First-principles data

Compound, Space group, Case, Method, Compression modulus [GPa], observed
ordered RuGe0.25Si0.75, R3, -, PET-OMat-S (machine-learned potential), 187, -
Zr2N2ClBr, Pmm2, -, PET-OMat-S+D3(BJ) (machine-learned potential), 42, -
alpha-cristobalite-like CO2, P41212, -, PBEsol, 132, CO2 (Pa-3): bulk modulus = 8 GPa (from measured speeds of sound)
Ag3CuAu2Sn2, Amm2, -, PET-OMat-S (machine-learned potential), 83, -
HfZrAs2P2, Pm, -, PET-MAD-S 1.6 (machine-learned potential), 114, -
HgY, Pm-3m, -, LDA, 81, -
Sc2PdIn, F-43m, -, MACE-MPA-0 (machine-learned potential), 82, -
Y3Sc2AlN6, P3m1, -, PET-OMat-S (machine-learned potential), 173, -
nickel germanide, Pm-3m, -, PBEsol, 155, -
antifluorite magnesium stannide, -, -, LDA, 47, bulk modulus = 41.3 GPa (Voigt average from measured stiffnesses)
TiZrS2Se2, P3m1, -, PBE+D3(BJ), 38, -
HfNbTi2O8, Pmmm, -, MACE-MPA-0 (machine-learned potential), 203, -
zirconium nitride, P6_3/mmc, in the NbN lattice, PET-OMat-S (machine-learned potential), 349, "unstrained ZrN (cubic rocksalt, Fm-3m): bulk modulus = 249 GPa"
HfMoTiN3, P3m1, -, PET-OMat-S (machine-learned potential), 250, -
Hf3Zr3Si2O16, C2, -, MACE-MPA-0+D3(BJ) (machine-learned potential), 219, -
L12 PtAu3, Pm-3m, -, PBE, 160, -
In3P2As, Cm, -, PET-OMat-S+D3(BJ) (machine-learned potential), 61, -
Ga6AsN5, P31m, -, SevenNet-0 (machine-learned potential), 107, -
Sn2GeSiO8, Cmm2, -, SevenNet-l3i5 (machine-learned potential), 198, -
Cd2AsBr, R-3m, -, LDA, 56, -
selenium, P3_121, -, LDA, 54, bulk modulus = 9.097 GPa
Ag2TaNbO6, R3, -, MACE-MPA-0 (machine-learned potential), 124, -
Sc4CdPb, P-6m2, -, SevenNet-0 (machine-learned potential), 62, -
CoCu, P-6m2, -, PET-OMat-S (machine-learned potential), 171, -